Simulation summary

Compound  Symmetry  Case  experimental value  Theory  Remark  Result
TaSiC2  P3m1  +4.5% biaxial strain in the (0001) plane, other dimensions held  -  PBE  -  mean distance to the nearest neighbour 2.021 Å; shortest distance from Ta to its first shell of neighbours 2.106 Å; longest distance from Ta to its first shell of neighbours 2.196 Å
WMoSe4  P-6m2  -  -  GFN1-xTB (tight binding)  -  volume 19 Å³ per atom
ordered Hf₀.₅Zr₀.₅O₂  No. 65  +3% uniaxial strain along [100]  -  GW (G₀W₀@LDA)  -  computed smallest direct gap 5.324 eV
Ag2NiSn  Pm  +0.75% biaxial strain in the (001) plane  -  r2SCAN  -  volume 17 Å³ per atom
Ni₂FeO₃  No. 164  +0.8% biaxial strain in the (10-10) plane  -  vdW-DF-C09  not the ground state  density of states within about 0.2 eV of the Fermi level 1.020 states/eV per atom; spin polarisation near the Fermi level -36.53 %; largest spin moment on one atom 3.534 μB; energy relative to the unstrained cell 0.481 meV/atom; mean in-plane stress, positive in tension 1.239 GPa
SnSiGe2  R3m  -  -  SevenNet-l3i5 (machine-learned potential)  -  volume 25 Å³ per atom
Ti₂Si₃C₅  No. 160  on the lattice of Sn2Si3C5  -  LDA  -  density of states within about 0.2 eV of the Fermi level 0.403 states/eV per atom
cubic TiBaO₃  No. 221  at 3 GPa  TiBaO3 (Pm-3m) at ambient pressure: band gap = 3.41 eV (thermal gap from high-temperature equilibrium conductivity (above 600 C), conductivity minimum vs PO2)  GW (G₀W₀@PBE)  -  computed smallest direct gap 3.172 eV
NaGe₅  No. 113  -  -  PET-OMat-S (machine-learned potential)  -  formation energy 0.0 eV per atom
Ga₂Sr  No. 191  -4.5% uniaxial strain along [1-100], other dimensions held  -  SCAN  -  computed band gap 0.0 eV
AlB2-type Al₂Th  -  +2.4% uniaxial strain along [0001]  -  r2SCAN  -  density of states within about 0.2 eV of the Fermi level 0.201 states/eV per atom; energy relative to the unstrained cell 3.786 meV/atom; uniaxial stress, positive in tension 2.088 GPa
MoRu₆Si₆  No. 191  -  -  r²SCAN+rVV10  doubtful: the average over energy may be far from the value at the Fermi level itself, and can even change the other way  density of states within about 0.4 eV of the Fermi level 0.616 states/eV per atom
TaSiGe₂  No. 156  -  -  PBE  -  density 6.259 g/cm³; mean distance to the nearest neighbour 2.462 Å; lattice constant a 3.899 Å; lattice constant c 7.138 Å; mean distance from the Ta site to its 4 nearest neighbours 2.565 Å
4H-SiC  -  started as P63mc (form 1)  electronic permittivity = 6.56 (4H, in the basal plane), refractive index = 2.6 (4H); SiC (4-layer polytype, P63mc): size of the birefringence = 0.0543 (doped, at 584 nm, interference fringes in a prism)  r2SCAN  -  mean electronic relative permittivity 6.616; long-wavelength refractive index (mean over directions) 2.572; birefringence (extraordinary less ordinary index) 0.050
In2RuFeO6  R3  -  -  MACE-MPA-0 (machine-learned potential)  -  shear modulus (Hill average) 47.21 GPa; Young's modulus (Hill average) 127.6 GPa; elastic constant C11 229.5 GPa; elastic constant C12 134.8 GPa; elastic constant C13 105.8 GPa; elastic constant C33 165.4 GPa
In2PAs  P-4m2  +1.5% biaxial strain in the (001) plane  -  PBEsol  -  lowest optical phonon at the zone centre (negative if imaginary) 57.66 cm⁻¹
Si₃As₄  No. 215  on the lattice of Ge3As4  -  PBE  -  elastic constant C44 35.91 GPa; Poisson's ratio (Hill average) 0.188; longitudinal speed of sound in a polycrystal 4.630 km/s; transverse speed of sound in a polycrystal 2.872 km/s; elastic Debye temperature 326.4 K
ZrSn₃Se₆Te₂  No. 6  -  -  PBE+D3(BJ)  -  density 6.059 g/cm³; mean distance to the nearest neighbour 2.747 Å; lattice constant a 6.853 Å; lattice constant b 3.824 Å; lattice constant c 12.30 Å; β of the conventional cell 90.35 °
ordered BeZnS₁.₅Se₀.₅  No. 156  -  -  SCAN  -  volume 18 Å³ per atom
ordered ZnS₀.₅Se₀.₅  No. 156  -2.4% biaxial strain in the (0001) plane  -  r2SCAN  -  volume 20 Å³ per atom
OsSr₂NaS₆  No. 225  at 6 GPa  -  PBEsol  -  lattice constant a 9.309 Å; density 4.783 g/cm³; mean distance to the nearest neighbour 2.487 Å; shortest distance from Na to its first shell of neighbours 2.382 Å; longest distance from Na to its first shell of neighbours 2.382 Å; change in volume -8.417 %
V3GaO6  R3  -  -  PW91  -  largest spin moment on one atom 1.044 μB
W₃NbS₇Se  No. 156  -  -  LDA  doubtful: it includes the strain energy of another functional's geometry  formation energy -1.0 eV per atom
Al₃AsSb₂  No. 156  -  -  PET-MAD-S 1.6+D3(BJ) (machine-learned potential)  -  volume 27 Å³ per atom